First-principles data

Ag<sub>3</sub>AuIn<sub>2</sub> in Pm, No. 6 was studied in HSE06, where its volume equals 19.3 Å^3/atom.
Within PET-OMAD-S (machine-learned potential), Cu<sub>2</sub>ZnSnS<sub>4</sub> (copper zinc tin sulphide) in I-4, No. 82 (under biaxial strain of +3.6% in the (001) plane) is found to have a volume of 19.8 Å^3/atom. In experiments on unstrained Cu2ZnSnS4 (I-4), the volume is 20.02 Å³/atom (293 K, diffraction).
Au2Ga in P63/mmc was studied in MS-B86bl, where its volume equals 18.8 Å^3/atom. Experimentally, Au2Ga (Cmc21) has a volume of 16.81 Å³/atom (diffraction).
Within PBEsol, Ir<sub>4</sub>Ti in I4/m, No. 87 is found to have a volume of 14.2 Å^3/atom.
Within LDA, η-N<sub>2</sub>Ti<sub>3</sub> is found to have a volume of 10.7 Å^3/atom.
BiF<sub>2</sub>O<sub>2</sub>Y in P-4m2, No. 115 was studied in PBEsol, where its volume equals 13.9 Å^3/atom.
C<sub>7</sub>GeSi<sub>6</sub> in I-4m2, No. 119 was studied in GFN1-xTB (tight binding), where its volume equals 11.4 Å^3/atom.
Ba<sub>2</sub>O<sub>4</sub>V in I4/mmm, No. 139 (under biaxial strain of +2% in the (100) plane) was studied in MACE-MPA-0 (machine-learned potential), where its volume equals 16.1 Å^3/atom.
delafossite CoPdO2 in R-3m was studied in HISS+SOC, where its volume equals 10.1 Å^3/atom.
Within MACE-MPA-0 (machine-learned potential), Mn<sub>2</sub>B (dimanganese boride) in I4/mcm, No. 140 (under biaxial strain of +1% in the (100) plane) is found to have a volume of 9.0 Å^3/atom. Measurements on unstrained Mn2B (I4/mcm) find a volume of 9.29 Å³/atom (diffraction).
Cu<sub>2</sub>S<sub>2</sub>SeSn in Imm2, No. 44 was studied in PBEsol, where its volume equals 20.5 Å^3/atom.
Ca<sub>3</sub>Cl<sub>3</sub>P perovskite was studied in PBEsol, where its volume equals 25.4 Å^3/atom. In experiments on it, the volume is 26.22 Å³/atom (diffraction).
Within HSE06, TiMoHfC3 in P3m1 is found to have a volume of 13.6 Å^3/atom.
Within PBEsol, AlO<sub>6</sub>Pb<sub>2</sub>Ta in P4/mmm, No. 123 is found to have a volume of 12.2 Å^3/atom.
BeS (beryllium monosulfide) in P4<sub>2</sub>/mnm, No. 136 (+0.5% uniaxial deformation along [001]) was studied in SevenNet-l3i5 (machine-learned potential), where its volume equals 15.2 Å^3/atom.
MgO in R3m was studied in PET-OMAD-S (machine-learned potential), where its volume equals 12.0 Å^3/atom. Measurements on MgO (Fm-3m) find a volume of 9.34 Å³/atom (diffraction).